DFT results

Ga$_7$NP$_3$As$_3$ [R3m]; PBEsol; mean atomic volume: 19.9 Å3/atom
rhombohedral BaBiO3 [R-3], -1.6% uniaxial strain along [0001]; optB88-vdW; mean atomic volume: 17.3 Å3/atom [measured: unstrained BaBiO3 (R-3): volume = 16.52 Å³/atom (diffraction)]